PBE+D3 run on Zn2HgSeTe2 (P3m1), -3.6% biaxial strain parallel to (0001) finished: atomic volume = 27.1 Å³ per atom
DFT-PBEsol run on GaFe2 (Cmmm) finished: atomic volume = 11.8 Å³ per atom
DFT (LDA) run on Al2GaBAs4 (Cm), under uniaxial strain of +2.4% in the [100] direction finished: atomic volume = 20.1 Å³ per atom
DFT-PBEsol run on HfV2TiO8 (Pm), at 8 GPa finished: atomic volume = 10.2 Å³ per atom
DFT-r2SCAN run on HfTi3Si4 (Pmmm), +4.5% biaxial strain in the (001) plane finished: atomic volume = 15.9 Å³ per atom
GFN1-xTB (tight binding) run on SnSi4Ge5 (I-4m2), under uniaxial strain of -1% in the [110] direction finished: atomic volume = 23.9 Å³ per atom
PBE+D3(BJ) run on InGaSeTe (P3m1) finished: atomic volume = 29.4 Å³ per atom
AM05 run on SiC (P63/mmc) finished: atomic volume = 8.3 Å³ per atom [observed: SiC (24-layer polytype, R3m): volume = 10.37 Å³/atom (diffraction)]
PET-OMat-S (machine-learned potential) run on NiAgLa (P-6m2) finished: atomic volume = 22.4 Å³ per atom
AM05 run on wurtzite MgS (P63mc) finished: atomic volume = 22.7 Å³ per atom [observed: MgS (Fm-3m): volume = 17.61 Å³/atom (diffraction)]
PBE+U run on CsFeTiF6 (Imma) finished: atomic volume = 17.2 Å³ per atom
PET-MAD-S 1.6 (machine-learned potential) run on L21 SnCuNi2, under uniaxial strain of -2.4% in the [111] direction finished: atomic volume = 12.8 Å³ per atom [observed: unstrained SnCuNi2 (Fm-3m): volume = 13.05 Å³/atom (diffraction)]
DFT-r2SCAN run on Si5Ge4Sn (R3m) finished: atomic volume = 22.4 Å³ per atom
DFT (LDA) run on Al2PAs (R3m), +0.5% biaxial strain parallel to (0001) finished: atomic volume = 21.3 Å³ per atom
DFT-PBEsol run on Al2Nb3Ti3C4 (P-3m1), +2% biaxial strain parallel to (0001) finished: atomic volume = 13.1 Å³ per atom
CHGNet 0.3.0 (machine-learned potential) run on Mn2AuZn (P4/mmm), -2.25% uniaxial strain along [001] finished: atomic volume = 15.7 Å³ per atom
PET-OMAD-S (machine-learned potential) run on SrFCl (F-43m) finished: atomic volume = 22.3 Å³ per atom [observed: SrFCl (P4/nmm): volume = 19.74 Å³/atom (diffraction)]
WC run on TiZrN2 (P4/mmm) finished: atomic volume = 10.8 Å³ per atom
DFT-PBE run on TaZrC2 (P4/mmm), +1.6% biaxial strain parallel to (001) finished: atomic volume = 12.3 Å³ per atom
MACE-MPA-0 (machine-learned potential) run on PtSi4 (P4/nbm) finished: atomic volume = 15.3 Å³ per atom
MACE-MPA-0 (machine-learned potential) run on Ni5PdFeMn (P4/mmm) finished: atomic volume = 11.9 Å³ per atom
PBE+D3(BJ) run on AlB7N8 (Cmm2) finished: atomic volume = 9.4 Å³ per atom
DFT-PBE run on BiCd3NAs2 (P-6m2), at 4.5 GPa finished: atomic volume = 25.6 Å³ per atom
DFT (LDA) run on TiTaC2 (R-3m) finished: atomic volume = 10.3 Å³ per atom